Computed values

NbZrCaPbO₆ (F4̄3m); SevenNet-l3i5 (machine-learned potential); volume per atom: 14.1 Å³/atom
Hf3CoNiSi3 (Amm2), +0.8% biaxial strain in the (001) plane; GGA-PBE; volume per atom: 15.4 Å³/atom
Pb₂SiGeN₄ (P3m1), biaxial ε∥ = +1%, (0001) plane; PBE+D3(BJ); volume per atom: 16.0 Å³/atom
Sn₂ReMoS₈ (Pmm2), -0.5% uniaxial strain parallel to [001]; rev-vdW-DF2; volume per atom: 20.7 Å³/atom
tetragonal yttrium niobate, at p = 5 GPa; GGA-PBEsol; volume per atom: 11.6 Å³/atom [measured: YNbO4 (C2/c) at ambient pressure: volume 12.36 Å³/atom (diffraction)]
Nb3RuCN2 (I4mm), at 6 GPa; GGA-PBEsol; volume per atom: 11.4 Å³/atom
Ge2N2O (Cmc21), -1% biaxial strain in the (010) plane; GGA-PBE; volume per atom: 14.1 Å³/atom [measured: unstrained Ge2N2O (Cmc21): volume 13.68 Å³/atom (diffraction)]
In2Ge2O7 (Fd-3m); r²SCAN; volume per atom: 10.5 Å³/atom [measured: In2Ge2O7 (C2/m): volume 12.54 Å³/atom (diffraction)]
InNi₂Sb (P2₁), at p = 4 GPa; MACE-MPA-0 (machine-learned potential); volume per atom: 16.1 Å³/atom
Mo₂W₂Nb (Fmm2), biaxial ε∥ = -1.5%, (001) plane; GGA-PBE; volume per atom: 16.1 Å³/atom
HfTi₂PbS₆ (P4/mmm); GGA-PBE; volume per atom: 20.2 Å³/atom
CuAgLi₄P₂ (R3m); GGA-PBE; volume per atom: 13.3 Å³/atom